1. Mg2CuSn in No. 123: LDA (remark: doubtful) density of states N(E) averaged over approximately EF ± 0.2 eV 0.331 states/eV per atom, average electron speed at the Fermi level 10.14 10⁵ m/s
2. Ba2Bi2O2S3 in C2/m: PBEsol lowest optical-branch frequency at the BZ center (negative for an imaginary mode) 49.27 cm⁻¹, mean clamped-ion dielectric constant 7.907, mean long-wavelength refractive index 2.812
3. LuSbO4 in No. 14: LDA (remark: doubtful: it includes the strain energy of another functional's geometry) enthalpy of formation -2.68 eV per atom
4. Zr3MoIr2 in Cmmm: PET-MAD-S 1.6 (machine-learned potential) GH 52.30 GPa, modulus of elasticity (Hill average) 141.1 GPa, ν (Hill average) 0.348, longitudinal acoustic velocity (polycrystalline average) 4.411 km/s, transverse wave speed cT in a polycrystalline solid 2.127 km/s, θD from the mean sound velocity 271.3 K
5. GeIn2S2Te2 in R3m, on the lattice of SnIn2S2Te2: r2SCAN+rVV10 density of states N(E) averaged over approximately EF ± 0.2 eV 0.235 states/eV per atom
6. ZrVSe4 in C2/m: optB86b-vdW magnetic moment per atom 0.18 μB per atom
7. AgCuAl2Te4 in I-42m: SCAN mh* (harmonic average over directions) 0.251 m_e
8. Ti2VCN2 in No. 8: PET-OMat-S (machine-learned potential) V/N 9.7 Å³ per atom
9. Y2VAsO8 in No. 119: PBEsol orientation-averaged phonon thermal conductivity at room temperature 8.353 W/m-K, in-plane (⊥ c) lattice thermal conductivity at room temperature 7.231 W/m-K, κL along the c axis at room temperature 10.60 W/m-K, average κL at room temperature (isotopically pure) 8.359 W/m-K, mean clamped-ion dielectric constant 3.970, mean long-wavelength refractive index 1.993
10. GaSF in No. 160, at a pressure of 2 GPa: CHGNet 0.3.0+D3(BJ) (machine-learned potential) V/N 18.6 Å³ per atom
11. Mn2N in Pnnm: PBEsol density of states N(E) averaged over approximately EF ± 0.2 eV 0.817 states/eV per atom, spin polarization around the Fermi energy 7.25 %, GH 114.0 GPa, modulus of elasticity (Hill average) 294.8 GPa, max. atomic spin moment ms 1.677 Bohr magnetons, ν (Hill average) 0.293 [observed: Mn2N (orthorhombic, Pbcn): ordered moment = 1.6 μB (for Mn, 120 K)]
12. Zr2SSeTe2 in P3m1: LDA lowest optical-branch frequency at the BZ center (negative for an imaginary mode) 26.03 cm⁻¹
13. ordered Cu5Sn0.5Ge0.5 in No. 12: r²SCAN density of states N(E) averaged over approximately EF ± 0.4 eV 0.276 states/eV per atom
14. ordered Ru2CS0.5Se0.5 in No. 187: HSE06 density of states N(E) averaged over approximately EF ± 0.2 eV 0.427 states/eV per atom
15. KSi in P3m1: rev-vdW-DF2 V/N 33.7 Å³ per atom [observed: KSi (P-43n): volume = 31.40 Å³/atom (293 K, diffraction)]
16. Li2SiS3 in Cmc21, at 8 GPa: evGW0@PBEsol calculated electronic band gap 4.82 eV